Simulation summary

Crystal	Symmetry	System	Method	Result	experiment
Mg3CdO4	Pm-3m	-1.5% biaxial strain in the (111) plane	DFT (r2SCAN)	strain energy Es 5.893 meV per atom; average in-plane normal stress (+ tensile, − compressive) -5.379 GPa	-
HgZnSe2	P3m1	-	PET-MAD-S 1.6 (machine-learned potential)	average volume per atom 26.1 Å³ per atom	-
MgZn2O3	P3m1	-0.75% biaxial strain in the (0001) plane	PBE+D3(BJ)	calculated electronic band gap 1.28 eV	MgZn2O3 (alloy, P63mc): band gap 3.99 eV (film, optical transmission)
Ca2LaCP	P4mm	-	TPSS	calculated electronic band gap 0.00 eV	-